Simulation summary

1. Co3NiP4 in Pm, neutral P vacancy (next to 5 Co and 1 Ni), 32-atom cell: PBEsol DOS within ~0.4 eV of EF 0.483 states/eV per atom
2. Ru-Ni-Al compound Ru6NiAl7 in R-3, Si-on-Al substitution (next to 1 Ni and 7 Ru), 1 of 14 replaced: r²SCAN+SOC (remark: doubtful: it includes the strain energy of another functional's geometry) substitutional energy -0.34 eV
3. Sc-Co-Al compound Sc2Co3Al in R-3m, neutral B interstitial defect, 24-atom host supercell, chemical potentials taken from the elemental phases: PBEsol energy of formation 0.14 eV
4. Ta3Nb4CN6 in I4mm: PBEsol DOS within ~0.4 eV of EF 0.406 states/eV per atom
5. GaAl3BAs5 (100) in Imm2, 7.7-Å-thick slab: HSE12s ionisation energy 5.46 eV
6. SrZn2Al5 in Immm, (010) surface, 11.0 Å film: PBEsol (remark: doubtful) DOS within ~0.2 eV of EF 0.311 states/eV per atom
7. calcium platinum germanide CaPtGe in Imm2, (100) slab, 4.3-Å-thick slab: HSE06 (remark: doubtful) E_vac − EF 3.13 eV
8. zirconium titanium nickel silicide Zr3Ti4NiSi8 in Pm, neutral vacancy on the Si sublattice (site 1 of 8), 32-atom host supercell, chemical potentials taken from the elemental phases: r2SCAN energy of formation 2.92 eV
9. L12 UIr3 (111), 9.2-Å-thick slab: HSE06 E_vac − EF 4.22 eV
10. In3Al2Sb5 in I-4m2, (100) surface, 9.0 Å film: rMS-RPBEl ionisation energy 4.57 eV
11. Hf-Rh-Ni-Sn compound HfRhNiSn in F-43m: PBEsol DOS within ~0.2 eV of EF 0.671 states/eV per atom, avg. Fermi velocity vF 3.353 10⁵ m/s, polycrystalline shear modulus in the Voigt-Reuss-Hill approximation 35.34 GPa, Hill-averaged Young's modulus 99.64 GPa, second-order elastic constant C11 200.6 GPa, second-order elastic constant C12 175.1 GPa
12. trirutile-type nickel tantalate: PBEsol a-axis lattice constant 4.727 Å, unit cell dimension c 8.998 Å [measured: a = 4.7, c = 9.1 Å (trirutile)]
13. Sc2O in I41/amd, (101) surface, 11.9 Å film: HSE12s E_vac − EF 3.19 eV
14. Ge6Si5C3 in Cm, neutral C-on-Ge antisite (site 3 of 6), 28-atom cell, from the pure elements: LDA (remark: doubtful: it includes the strain energy of another functional's geometry) energy of formation 1.63 eV
15. Sr-Tl compound Sr5Tl3 in Fmmm, Cd-on-Tl substitution (10-fold site), 1 of 12 replaced: PBEsol substitutional energy 0.41 eV
16. Rh-Pt compound Rh3Pt in I4/mmm, (100) slab, 5.7-Å-thick slab: vdW-DF-C09 (remark: doubtful: it includes the strain energy of another functional's geometry) surface energy γ 2.94 J/m²
17. Ga2PSb (110) in I-42d, 16.3-Å-thick slab: PBEsol ionisation energy 4.87 eV
18. IrAsTe in Pca21: TASK CBM effective mass 0.89 m_e
19. Zr-Ru compound ZrRu in Cmcm: BLYP V/N 18.7 Å³ per atom [measured: ZrRu (Pm-3m): volume = 17.21 Å³/atom (diffraction)]
20. Ge7Si5C2 in R3m, neutral Si vacancy (next to 4 Ge), 42-atom cell, from the pure elements: HSE06 (remark: doubtful: it includes the strain energy of another functional's geometry) energy of formation 1.69 eV
21. Co-Al compound Co3Al4 in R3m, (11-20) slab, 5.4-Å-thick slab: r2SCAN DOS within ~0.2 eV of EF 0.465 states/eV per atom, spin polarisation of the electronic states near the Fermi level -19.68 %, max. atomic spin moment ms 1.938 μB
22. Sc4PtCu2Al in R-3m: PBEsol V/N 17.4 Å³ per atom
23. BaLaPd2Ga2 in P-3m1, (11-20) surface, 6.8 Å film: PBEsol DOS within ~0.2 eV of EF 0.719 states/eV per atom
24. copper(II) tantalate (CuTa2O6) in P-1: r2SCAN (remark: doubtful) CBM effective mass 2.26 m_e
25. CrB-type niobium monoboride: HSE06 (remark: doubtful: it includes the strain energy of another functional's geometry) formation energy from the elements -0.93 eV/atom
26. Y5PtAu4 in P4/mmm, (101) surface, 13.9 Å film: HSE06 theoretical VBM–CBM gap 0.00 eV
27. palladium(II) selenide (PdSe) in R3m, (11-20) slab, 5.3-Å-thick slab: PBEsol theoretical VBM–CBM gap 0.00 eV [measured: bulk PdSe (P42/m): band gap = 0.2 eV (thermal gap)]
28. Mn-Fe-Ni compound MnFe3Ni2 in P4mm, (110) slab, 8.0-Å-thick slab: PBEsol DOS within ~0.2 eV of EF 1.091 states/eV per atom, spin polarisation of the electronic states near the Fermi level -60.99 %, max. atomic spin moment ms 3.603 μB
29. Pt3Cu2 in R-3m, (10-11) surface, 9.4 Å film: N12 (remark: doubtful: it includes the strain energy of another functional's geometry) surface energy γ 2.00 J/m²
30. Y-Ru-Ni compound Y3Ru2Ni in P4/mmm: LDA DOS within ~0.2 eV of EF 0.393 states/eV per atom
31. Ba2Cu3O4Br2 in Fmmm: PBEsol a-axis lattice constant 7.767 Å, length of lattice vector b 7.772 Å, unit cell dimension c 14.68 Å
32. lanthanum yttrium phosphide LaYP2 in P4/mmm, neutral vacancy on the La sublattice, supercell of 32 atoms: PBEsol DOS within ~0.4 eV of EF 0.374 states/eV per atom